First-principles data

With r2SCAN+D3(BJ)-ATM, we obtain for C6H5I2N (#19) (biaxially strained by -1% in the (010) plane) a volume of 14.4 Å³/atom. Measurements on unstrained C6H5I2N (P212121) find a volume of 14.58 Å³/atom (200 K, diffraction). Calculations on Sc5RhPd4 (#123) (biaxially strained by +1% in the (100) plane) with MACE-MPA-0 (machine-learned potential) yield a volume of 18.0 Å³/atom. Calculations on IrSb2 (#225) with PBEsol yield a volume of 22.0 Å³/atom. With HSE06, we obtain for KRb5Au2Br4 (#12) a volume of 42.5 Å³/atom. With r2SCAN, we obtain for MnCoNi14 (#38) ([010] axis strained uniaxially by -2.4%) a volume of 10.6 Å³/atom. Calculations on Tl2CuCl2Br2 (I4/mmm) (+2% biaxial strain in the (110) plane) with MACE-MPA-0 (machine-learned potential) yield a volume of 30.3 Å³/atom. With mBEEF, we obtain for SnPtO4 (#65) (biaxially strained by +1.5% in the (100) plane) a volume of 11.8 Å³/atom. Calculations on silver aluminum sulfide (AgAlS2) (#160) with HSE06 yield a volume of 18.5 Å³/atom. In the lab, AgAlS2 (P3m1) shows a volume of 18.14 Å³/atom (diffraction). With r2SCAN, we obtain for Pb5Ge6C (#6) a volume of 25.5 Å³/atom. With PBEsol, we obtain for PbHg4S5 (I4/mmm) (at 0.5 GPa) a volume of 21.3 Å³/atom. Calculations on TaIrCuAl5 (P3m1) with PBEsol yield a volume of 15.5 Å³/atom. Calculations on Cd4SSe3 (#65) with PET-OMat-S (machine-learned potential) yield a volume of 23.0 Å³/atom. Calculations on Ti8Al4CN3 (#164) with PBEsol yield a volume of 13.0 Å³/atom. Calculations on Cu4AgAl5 (#123) ([110] axis strained uniaxially by +1.2%) with HSE06 yield a volume of 14.1 Å³/atom. With rev-vdW-DF2, we obtain for rhombohedral graphite (carbon) (under 8 GPa) a volume of 7.8 Å³/atom. When C (R-3m) at ambient pressure is measured, the volume is 8.74 Å³/atom (diffraction). Calculations on Sr2Pt3AuGa4 (#115) with PBEsol yield a volume of 19.8 Å³/atom. Calculations on Rb2K2AgAuSb2 (#6) with r2SCAN yield a volume of 36.1 Å³/atom. With PBEsol, we obtain for In5C3N (#186) a volume of 16.5 Å³/atom. Calculations on MgLa2CoC (P4/mmm) (at 2 GPa) with HSE06 yield a volume of 21.2 Å³/atom. Calculations on Mg3S2Te (#164) ([11-20] axis strained uniaxially by -3%) with PBEsol yield a volume of 19.7 Å³/atom. With HSE06, we obtain for HfGeO4 (I41/a) a volume of 10.2 Å³/atom. In experiments on it, the volume is 10.34 Å³/atom (diffraction). Calculations on chalcopyrite-type zinc tin phosphide with PET-MAD-S 1.6 (machine-learned potential) yield a volume of 22.7 Å³/atom. With LDA, we obtain for Mo4SeTe7 (#156) (biaxially strained by -1.2% in the (0001) plane) a volume of 22.7 Å³/atom. With r2SCAN, we obtain for PbNiC2O6 (#166) (under 2.5 GPa) a volume of 11.2 Å³/atom.